First-principles data

Pt (space group Fm-3m) by EAM (force field) => cell volume per atom 15.1 Å^3/atom; vs experiment: volume 15.08 Å³/atom (diffraction)
BHf₃Pb (space group Pm-3m) by GGA-PBEsol => bulk modulus K 129 GPa
C15 V₂Zr by GGA-PBEsol => cell volume per atom 15.9 Å^3/atom; vs experiment: volume 17.15 Å³/atom (diffraction)
Li4Br3Cl (space group Pm-3m) by GGA-PBEsol => bulk modulus K 30 GPa
TiSiC2 (space group R3m) by MACE-MPA-0 (machine-learned potential) => Hill-averaged shear modulus GH 59.38 GPa, aggregate Young's modulus Y (VRH) 158.4 GPa, stiffness matrix element C11 285.9 GPa, stiffness matrix element C12 155.4 GPa, stiffness matrix element C13 85.41 GPa, stiffness matrix element C33 230.1 GPa
Al (space group Fm-3m), at 10 GPa by PBE+D4 => average DOS within approximately ±0.2 eV of the Fermi level 0.352 states/eV per atom, Fermi velocity averaged over the Fermi surface 14.66 10⁵ m/s, isotropically averaged Drude plasma energy 12.37 eV, product of resistivity and electron mean free path, averaged over directions 5.133 10⁻¹⁶ Ω m²; vs experiment: Al (Fm-3m) at ambient pressure: plasma energy 14.8 eV, product of resistivity and mean free path 7.6 10⁻¹⁶ Ω m² (single crystal, by Fuchs' model, residual resistivity against thickness)
GeMgO₂ (space group R-3m) by SevenNet-l3i5 (machine-learned potential) (remark: without LO-TO splitting) => ω_max(Γ) 506 cm-1
periclase (magnesium monoxide), (001)-plane biaxial strain: +1.2% by r2SCAN+D3(BJ) => cell volume per atom 9.3 Å^3/atom; vs experiment: unstrained MgO (Fm-3m): volume 9.28 Å³/atom (77 K, diffraction)
hexagonal lanthanum trichloride (space group P6₃/m), (0001)-plane biaxial strain: -4.5% by GGA-PBEsol => a 7.093 Å, unit cell dimension c 4.485 Å, density 4.168 g/cm3, mean distance to the closest neighbouring atom 2.832 Å, min. Cl–1NN distance 2.832 Å, first-shell Cl bond distance (max.) 2.944 Å; vs experiment: unstrained LaCl3 (P63/m): a = 7.483, c = 4.375 Å; unstrained LaCl3 (hexagonal, P63/m): density 3.842 g/cm³ (293 K)
ZrVN (space group P4/nmm) by GGA-PBEsol => min. optical phonon freq. at Γ (imag. as negative) 175.5 cm-1, 300 K lattice-scattering resistivity in the basal plane 13.21 μΩ-cm, c-axis ρe-ph at 300 K 17.66 μΩ-cm, dimensionless electron–phonon coupling λel-ph 0.332, 300 K electron mean free path 8.986 nm
Pd₂Zr (space group I4/mmm) by PET-OMAD-S (machine-learned potential) => cell volume per atom 16.7 Å^3/atom
OSeZn₂ (space group P-4m2) by GGA-PBE => cell volume per atom 17.2 Å^3/atom
hcp Zn (space group P63/mmc) by WC => ρ0λ within the basal plane 10.28 10⁻¹⁶ Ω m², ρ0λ along c 7.583 10⁻¹⁶ Ω m²
magnesite (magnesium carbonate), (0001) plane strained biaxially by +1%, remaining dimensions unchanged by TPSS => calculated minimum direct band gap 5.803 eV
Ge2SiC (space group P-4m2), +1.5% biaxial strain in the (001) plane by GGA-PBEsol => cell volume per atom 16.6 Å^3/atom
MgO₂Zn (space group P3m1) by GGA-PBEsol => cell volume per atom 11.9 Å^3/atom
CaCu2Si2 (space group I4/mmm) by PBE+SOC => average DOS within approximately ±0.2 eV of the Fermi level 0.305 states/eV per atom
B2 CuPd (space group Pm-3m) by r²SCAN (remark: doubtful) => average DOS within approximately ±0.2 eV of the Fermi level 0.580 states/eV per atom
SSc₂Se (space group P4/mmm) by PET-OMAD-S (machine-learned potential) => Hill-averaged shear modulus GH 48.82 GPa, aggregate Young's modulus Y (VRH) 125.1 GPa, highest Γ-point phonon frequency of the simulation cell 291.5 cm-1, energy of mixing ΔE_mix (reference states: ScS and ScSe, both in space group Fm-3m) 26.73 meV atom⁻¹, Poisson's ratio νH in the Hill approximation 0.281, vL (polycrystal) 5.940 km s⁻¹
3R-copper indium oxide by revPBE+D3(BJ) => cell volume per atom 13.7 Å^3/atom; vs experiment: volume 13.60 Å³/atom (diffraction)
NaPCO (space group R3m) by SevenNet-l3i5 (machine-learned potential) (remark: without LO-TO splitting) => ω_max(Γ) 1766 cm-1
B₆Hf₂V (space group R-3m) by WC => average DOS within approximately ±0.4 eV of the Fermi level 0.254 states/eV per atom
B19 AuCd (space group Pmma) by r²SCAN => calculated band gap 0.00 eV
NaLi2Rh3O6 (space group C2/m) by PET-OMAD-S (machine-learned potential) => cell volume per atom 9.9 Å^3/atom